Simulation summary

- La2ZnO2Te2 (space group P-4m2): HSEsol mean atomic volume 23 Å^3/atom
- B3ON2F (space group Pnma): r2SCAN+rVV10 mean atomic volume 9 Å^3/atom
- CaMnF4 (space group P21/c): GGA-PBEsol mean atomic volume 13 Å^3/atom
- Sc7Ta8N16 (space group P-3m1): r2SCAN meta-GGA mean atomic volume 11 Å^3/atom
- Al3O4(OH) (space group C2, No. 5): r2SCAN meta-GGA mean atomic volume 8 Å^3/atom
- AgIn26As26I (space group R3m, No. 160): GGA-PBEsol mean atomic volume 28 Å^3/atom
- Hf2RuPdAs2 (space group I-42d): r2SCAN meta-GGA mean atomic volume 19 Å^3/atom
- ScGa3O6 (space group R3): PBE0 mean atomic volume 10 Å^3/atom
- ordered In0.5Al0.5Sb (space group Pmc21, No. 26): r2SCAN+rVV10 mean atomic volume 32 Å^3/atom
- MgRhIr2O8 (space group Immm, No. 71): r2SCAN meta-GGA mean atomic volume 11 Å^3/atom
- Sc8RhTi31N40 (space group P4/m, No. 83), no spin: r2SCAN meta-GGA mean atomic volume 10 Å^3/atom
- Li31Zr16N31 (space group P3m1): r2SCAN meta-GGA mean atomic volume 10 Å^3/atom
- Cs3SiB11H2 (space group Cmcm, No. 63): r2SCAN+rVV10 mean atomic volume 14 Å^3/atom
- Bi2Cd3OF10 (space group Pm, No. 6): r2SCAN+rVV10 mean atomic volume 14 Å^3/atom
- wurtzite-derived BeSiN2: r2SCAN meta-GGA mean atomic volume 8 Å^3/atom [measured: volume 8.36 Å³/atom (diffraction)]
- YBi2Cu3O3Se3 (space group Pmmn): r2SCAN meta-GGA mean atomic volume 17 Å^3/atom
- LiZrPd (space group P4/nmm, No. 129): BEEF-vdW mean atomic volume 18 Å^3/atom
- Pt8Cu3Ag5 (space group R-3m, No. 166): r2SCAN+rVV10 mean atomic volume 15 Å^3/atom
- LiSr2Mg2ScN4 (space group P21, No. 4): r2SCAN meta-GGA mean atomic volume 14 Å^3/atom
- Y2Tc2O7 (space group Fd-3m, No. 227): r2SCAN meta-GGA mean atomic volume 12 Å^3/atom
- LiCa3CuO6 (space group R-3c): r2SCAN meta-GGA mean atomic volume 11 Å^3/atom
- BiReO4 (space group Cmcm): r2SCAN meta-GGA mean atomic volume 13 Å^3/atom [measured: volume 13.20 Å³/atom (diffraction)]
- Hf27Te8Se10 (space group I4mm, No. 107), no spin: r2SCAN+rVV10 mean atomic volume 23 Å^3/atom
- MgZr2N3 (space group Pnma, No. 62): r2SCAN meta-GGA mean atomic volume 12 Å^3/atom